Formula & Space group & Case & Method & Remark & Result & experiment \\
\hline
cubic SnBaO$_{3}$ & - & - & LDA & doubtful: the pseudopotential, basis or grid may have caused an error & mean atomic volume 13.8 Å^3/atom & volume = 13.87 Å³/atom (diffraction) \\
Cu2InGaO4 & P-3m1 & neutral In vacancy, 32-atom cell, from the pure elements & MACE-MPA-0+D3(BJ) (machine-learned potential) & - & defect formation energy 5.07 eV & - \\
PtHf$_{4}$S$_{8}$TeSe & - & two-dimensional crystal & HSE06 & - & ionization potential 5.48 eV & - \\
Bi$_{3}$Th$_{5}$ & P6$_{3}$/mcm & Sn$_{Bi}$ defect, 16.7% Sn & r2SCAN+SOC & - & DOS within ~0.4 eV of E$_{F}$ 1.009 states/eV per atom & - \\
In3P2As & P3m1 & neutral As vacancy, 24-atom cell & r2SCAN & doubtful: the moment doesn't fit the electron count, so bands are partly filled on this k-mesh & net spin magnetic moment per cell 0.564 μB; largest single-site spin moment (m$_{max}$) 0.039 μB & - \\
B2 AgSc & Pm-3m & (110) surface, 12.0 Å film & PET-MAD-S 1.6 (machine-learned potential) & - & surface energy γ 1.29 J m-2 & - \\
Ag$_{3}$Sb(1 0 0) surface & Pmmn & 9.6 Å film & PBEsol & - & theoretical band-gap energy 0.00 eV & bulk Ag3Sb (phase not stated): band gap = 0 eV (metallic, no gap) \\
SnSi$_{5}$C$_{6}$ & P3m1 & - & revPBE & - & theoretical largest spacing between adjacent energy levels near the Fermi level 0.946 eV; theoretical energy gap between occupied and unoccupied states 0.946 eV & - \\
1T-PtS$_{2}$ & - & - & PBE & - & theoretical smallest valence-to-conduction band gap at the same k-point 0.706 eV & - \\
TiHfGe$_{2}$Si$_{2}$(1 0 0) surface & C2 & 6.5 Å film & PBEsol & - & E$_{vac}$ − E$_{F}$ 4.21 eV & - \\
beta-NiAs$_{2}$(1 0 0) surface & - & 7.0 Å film & r2SCAN & - & E$_{vac}$ − E$_{F}$ 4.91 eV & - \\
AlNbTiC & P$\bar{6}$m2 & He$_{i}^{×}$ defect, 32-atom cell & PBEsol & - & DOS within ~0.4 eV of E$_{F}$ 0.354 states/eV per atom & - \\
rhombohedral BiAlO$_{3}$ & - & neutral aluminum on the bismuth site, 40-atom cell, from the pure elements & SevenNet-0+D3(BJ) (machine-learned potential) & - & defect formation energy -2.08 eV & - \\
ZrHfO$_{4}$ & Pc & - & PBEsol & - & heat of formation -3.53 eV per atom & - \\
monoclinic Cu2GeS3 & Cc & (010) surface, 11.1 Å film & PET-MAD-S 1.6 (machine-learned potential) & - & surface energy γ 0.48 J m-2 & - \\
Si$_{4}$GeC$_{3}$ & P$\bar{4}$3m & Va$_{C}^{×}$ defect, 32-atom cell & PBEsol & - & avg. 1NN radial relaxation around the defect (+ outward, − inward) 0.081 angstrom; maximum displacement of a host atom from its unrelaxed position 0.425 angstrom & - \\